DFT results

Q: What does GGA-PBEsol give for HfSe₈TiZr₂ in #115 (remark: doubtful: it includes the strain energy of another functional's geometry)?
A: The enthalpy of formation is -0.98 eV atom⁻¹.

Q: What does GGA-PBE give for Cr₆Fe₁₆Si₇ in #225?
A: The magnetic moment per atom is 0.96 μ_B/atom.

Q: What does GGA-PBE give for a sheet of ordered GaSe₀.₅S₀.₅ (both in-plane lattice constants changed by +4.5%)?
A: The energy relative to the unstrained structure is 30.60 meV/atom and the average in-plane stress (tensile positive) is 3.337 N/m.

Task: estimate the PBE+D3(BJ) result for LiOH in P4/nmm (-0.8% uniaxial strain along [110]) (remark: without LO-TO splitting).
Answer: maximum zone-center phonon frequency (no LO-TO splitting) 3783 cm^-1
Measurements on unstrained LiOH (P4/nmm) find a highest zone-centre phonon of 3678 cm⁻¹ (powder, infrared absorption).

Q: What does PBE+D3(BJ) give for ordered Hf₀.₆Zr₀.₄S₂ in #164 (remark: without LO-TO splitting)?
A: The maximum zone-center phonon frequency (no LO-TO splitting) is 350 cm^-1.

Q: What does GGA-PBEsol give for anatase O₂Ti in #141?
A: The crystal density is 3.896 g cm⁻³, the average nearest-neighbour interatomic distance is 1.930 Å, the lattice parameter a is 3.773 Å, the unit-cell edge length c is 9.565 Å and the shortest Ti–X distance (X any atom) is 1.930 Å.
When it is measured, the density is 3.9 g/cm³ (anatase) and a = 3.785, c = 9.514 Å (anatase).

Q: What does r²SCAN give for CoO₄SiSr in #62?
A: The magnetic moment per atom is 0.00 μ_B/atom.

Task: estimate the GGA-PBE result for C15 Co₂Nb (-1.5% biaxial strain parallel to (110)).
Answer: N(E) within ~0.2 eV of EF 1.593 states/eV per atom, energy relative to the unstrained structure 8.338 meV/atom and average of the two in-plane principal stresses (tension taken as positive) -6.939 GPa

Task: estimate the MS2 result for AlIn₂O₆Sc in #146 (uniaxial strain ∥ [0001]: +2%).
Answer: theoretical smallest direct gap 2.878 eV

Task: estimate the LAK result for B₂LiNaO₄ in #82 (I-4-ordered, unlike-pair fraction 100%).
Answer: theoretical Eg 7.70 eV

Q: What does GGA-PBE give for Na₂NbO₆Ta in #146 (+0.75% biaxial strain parallel to (0001))?
A: The lattice strain perpendicular to the (0001) planes is -0.412 %.

Task: estimate the GGA-PBEsol result for CuNi₂Ru₂ in #12 (-1.6% biaxial strain parallel to (100)).
Answer: lattice parameter a 8.565 Å, b-axis length 2.540 Å, unit-cell edge length c 6.147 Å, crystal density 10.87 g cm⁻³, average nearest-neighbour interatomic distance 2.473 Å and shortest Ni–X distance (X in the first shell) 2.439 Å